Computed values

We ran DFT-PBEsol on HgTe (F-43m) (remark: without LO-TO splitting) and found that its highest zone-center phonon frequency is 109 cm-1. Experimentally, HgTe (zinc blende, F-43m) has a highest zone-centre phonon of 116 cm⁻¹ (film, 1.5 K, resonant Raman scattering).